Computed values

compound & space group & system & theory & result & expt. \\
\hline
Ba4Nb7O15 & P4/mmm & - & r²SCAN & cell volume per atom 14 Å3/atom & - \\
Rh$_{2}$Al$_{9}$ & P2$_{1}$/c, #14 & - & r²SCAN & width of the photon-energy range with indefinite permittivity 0.00 eV; chroma C* 4; CIELAB lightness 81; a* (CIE 1976 L*a*b*) 1; CIE 1976 colour parameter b* -4; lowest principal plasma energy 2.71 eV & - \\
K$_{3}$TmU$_{3}$O$_{12}$ & R$\bar{3}$m, #166 & - & r²SCAN & incompressibility 132 GPa & - \\
NaMnCdGe$_{2}$ & P2$_{1}$/m, #11 & - & r²SCAN & cell volume per atom 21 Å3/atom & - \\
PtSeI & P4$_{2}$/mmc, #131 & - & r2SCAN+rVV10 & solar absorptance α$_{s}$ (flat surface) 49 %; Q$_{LSP}$ (−ε′/ε″) at 633 nm 0.00; optical reflectance for 633 nm light 55 %; daylight transmittance at a film thickness of 10 nm 44 %; reflectance contrast between polarisations at 633 nm 47 points; mean imaginary relative permittivity ε″ due to interband transitions in the 800–2500 nm range 2.1 & - \\
YRh$_{2}$Ge$_{2}$ & I4/mmm, #139 & - & r²SCAN & cell volume per atom 17 Å3/atom & volume 17.18 Å³/atom (diffraction) \\
Na3Ca2TaO6 & Fddd & temperature: 300 & r²SCAN & largest eigenvalue of κ$_{lat}$ (r2SCAN, phonon BTE, T = 300 K) 4.69 W/(m K); isotropic average of the lattice thermal conductivity tensor at room temperature without isotopic disorder (phonon Boltzmann equation, r2SCAN meta-GGA) 4.60 W/(m K); relative weight of four-phonon processes in the scattering of heat-conducting phonons at room temperature (r2SCAN Boltzmann transport) 8 %; phonon mean-free-path at a normalised accumulated thermal conductivity of 0.5 at room temperature (Peierls–Boltzmann equation, r²SCAN) 40.7 nm & - \\
PbO & P2$_{1}$/c, #14 & - & r²SCAN & ion-clamped dielectric constant (r²SCAN) 6.22 & - \\